Computed values

Sb3Te2(10-11) surface [R-3m, no. 166], 10.9 Å slab; r2SCAN+SOC; calculated E_gap 0.00 eV
CdGe2O5(0 1 0) surface [P-1, no. 2], 9.9 Å slab; HSEsol; calculated E_gap 3.25 eV
Mg4Se2I3Br [Cm]; r2SCAN+D3(BJ); calculated E_gap 3.15 eV
Pt7Ga2Sn [I4/mmm], (100) surface, 4.0 Å film; mBEEF; calculated E_gap 0.00 eV
GeMgO6SiZn [Cc, no. 9]; HSE06@PBE; calculated E_gap 5.16 eV
CsRbK2Pd2Te4 [C2]; r2SCAN meta-GGA; calculated E_gap 0.82 eV
Zr5RhZn4 [P4/mmm]; r2SCAN+SOC; calculated E_gap 0.00 eV
HfSSe [C2/c, no. 15]; DFT-LDA; calculated E_gap 0.62 eV
AgAuS2SnTe [Cc, no. 9]; HSE06 hybrid DFT; calculated E_gap 1.41 eV
Cu2S3Si [Imm2, no. 44]; MS0; calculated E_gap 0.57 eV; vs experimental value: Cu2S3Si (Cc): band gap = 2.56 eV (powder)
Se2Y3(10-11) surface [R-3c, no. 167], 11.3 Å slab; rMS-RPBEl; calculated E_gap 0.00 eV
LaLuO3 [P3m1], (11-20) surface, 5.6 Å film; DFT (PBEsol); calculated E_gap 2.51 eV; vs experimental value: LaLuO3 (Pnma): optical gap = 5.6 eV (at an unstated temperature, on a single crystal)
Al2Co2Ti(1 1 0) surface [I4mm, no. 107], 11.9 Å slab; HSE06 hybrid DFT; calculated E_gap 0.00 eV
HfNbAg [P4/nmm], (001) surface, 9.6 Å film; DFT-LDA; calculated E_gap 0.00 eV
AgCl3Co [Cmc21, no. 36], sheet, 1-layer slab; HISS (remark: not the ground state); calculated E_gap 4.42 eV
CaBi2F8 [I4/mmm]; HSE06 hybrid DFT; calculated E_gap 5.09 eV
Ir2CoGe4, (110) film, about 10 Å thick (on the ordered crystal's own axes); HSE06 hybrid DFT; calculated E_gap 0.00 eV
CaCo2B2N [I4/mmm], (100) surface, 3.4 Å film; r2SCAN+rVV10; calculated E_gap 0.00 eV
LaOPZn [P4/nmm, no. 129]; HSE06 hybrid DFT; calculated E_gap 1.48 eV; vs experimental value: band gap = 1.5 eV (approximate)
Ga2Ta3Zr(1 1 0) surface [Fmm2, no. 42], 6.7 Å slab; HISS; calculated E_gap 0.00 eV
BaCa2Mg [P4/mmm, no. 123]; HSE06 hybrid DFT; calculated E_gap 0.00 eV
Y10CdAg [I4/mmm]; r2SCAN+SOC; calculated E_gap 0.00 eV
HfTiSSe3 [C2/m], sheet, 1 layer; rVV10; calculated E_gap 0.00 eV
Co2Fe3Ni(1 1 0) surface [P4mm, no. 99], 3.5 Å slab; HSE06 hybrid DFT; calculated E_gap 0.00 eV
ScBi2AlO6 [P21/c], (010) surface, 11.2 Å film; r2SCAN meta-GGA; calculated E_gap 2.67 eV
AgAuInY(1 1 0) surface [F-43m, no. 216], 4.9 Å slab; HSE06 hybrid DFT; calculated E_gap 0.00 eV
CGa2Ti6(1 1 1) surface [Fm-3m, no. 225], 18.7 Å slab; r2SCAN meta-GGA; calculated E_gap 0.00 eV
HfGe [Cmcm]; r2SCAN+D3(BJ)+SOC; calculated E_gap 0.00 eV; vs experimental value: HfGe (Pnma): band gap = 0 eV (metallic, no gap)
ordered Rb0.5K0.5Cl [Fm-3m, no. 225]; PBEsol+D3; calculated E_gap 4.51 eV
InBiS2 [C2/m], (010) surface, 9.3 Å film; HSE06 hybrid DFT; calculated E_gap 0.26 eV
cadmium metastannate(0 1 0) surface [P21/m, no. 11], 6.5 Å slab; r2SCAN meta-GGA; calculated E_gap 1.44 eV; vs experimental value: bulk CdSnO3 (Pnma): band gap = 3.0 eV (powder)
CuNiTe, (001) film, thickness t ≈ 12 Å (ordered-cell indices), Ag substitution at the outermost Cu sites; rVV10; calculated E_gap 0.00 eV